Computed values

crystal & space group & system & measured & functional & remark & calculated band-gap energy [eV] \\
\hline
Ba2TiMnSb4 & I-4m2 & +2.25% shear strain between [110] and [001] & - & DFT (PBE) & doubtful & 0.00 \\
wurtzite zinc(II) sulfide & #186 & - & band gap = 3.91 eV (2H, 2 K, gap at Gamma) & PBE+SOC & - & 2.28 \\
Nb3Au & Pm-3n & on the lattice of Nb3Rh & unstrained Nb3Au (Pm-3n): band gap = 0 eV (a metal, no gap) & DFT (PBEsol) & - & 0.00 \\
InGaAlSb3 & P3m1 & - & - & HSEsol & - & 0.51 \\
InSbSeTe2 & - & sheet & - & PBE+rVV10L & - & 0.53 \\
LaLuAl2O6 & R32 & on the lattice of LaScAl2O6 & - & hybrid DFT (HSE06) & - & 6.60 \\
Cs$_{2}$LiSbBr$_{6}$ & #38 & +2.25% [001]/[100] shear strain & - & hybrid DFT (HSE06) & - & 0.94 \\
YTaO4 & Cmmm & - & YTaO4 (phase not stated): optical gap = 5.1 eV (undoped, absorption and luminescence spectra) & GW (G₀W₀@PBEsol) & - & 4.27 \\
Sn$_{2}$GeSiO$_{8}$ & #47 & - & - & PBE0 & - & 3.69 \\
iron dibromide & - & two-dimensional crystal, keeping the CuBr$_{2}$ lattice & - & optB88-vdW & - & 0.00 \\
digallium trisulfide & #164 & - & Ga2S3 (monoclinic, Cc): band gap = 3.05 eV (single crystal, 300 K, thermoreflectance) & DFT (LDA) & - & 0.00 \\
NaAuBr$_{2}$ & #166 & - & - & LAK & - & 1.57 \\
tin monocarbide & #186 & - & - & HSE06@PBE & - & 1.77 \\
W$_{3}$MoS$_{6}$Se$_{2}$ & #156 & [11$\bar{2}$0] axis strained uniaxially by +1.5% & - & PBE+D3(BJ) & - & 0.55 \\
SnGeAs$_{2}$ & #122 & - & - & DFT (r2SCAN) & doubtful: it relaxed to a cell whose proportions differ from the given one's by over 8% & 0.00 \\
titanium(IV) oxide & #137 & keeping the ZrO$_{2}$ lattice & unstrained TiO2 (anatase, I41/amd): band gap = 3.2 eV & DFT (PBE) & - & 1.71 \\
Re$_{2}$S$_{3}$Se & #156 & - & - & r2SCAN+rVV10 & - & 0.00 \\
GaAlAs$_{2}$ & #156 & - & - & GW (G₀W₀@PBE) & - & 1.78 \\
Al$_{6}$N$_{5}$P & #8 & keeping the Ga$_{6}$N$_{5}$P lattice & - & DFT (PBEsol) & - & 0.27 \\
W$_{2}$S$_{3}$Se & #8 & [010] axis strained uniaxially by -1.5% & - & HSE06@PBE & - & 1.35 \\
BaTi2SnS6 & P4/mmm & at 0.5 GPa & - & DFT (PBE) & - & 0.00 \\
rubidium hexafluoroarsenate(V) & #148 & - & - & DFT (LDA) & - & 5.43 \\
HfPtSi & #216 & external pressure of 16 GPa & - & DFT (r2SCAN) & - & 1.62 \\
GeBiInTe$_{4}$ & - & two-dimensional crystal, +2.4% uniaxial strain along the shortest lattice vector, other dimensions fixed & - & hybrid DFT (HSE06) & - & 0.32 \\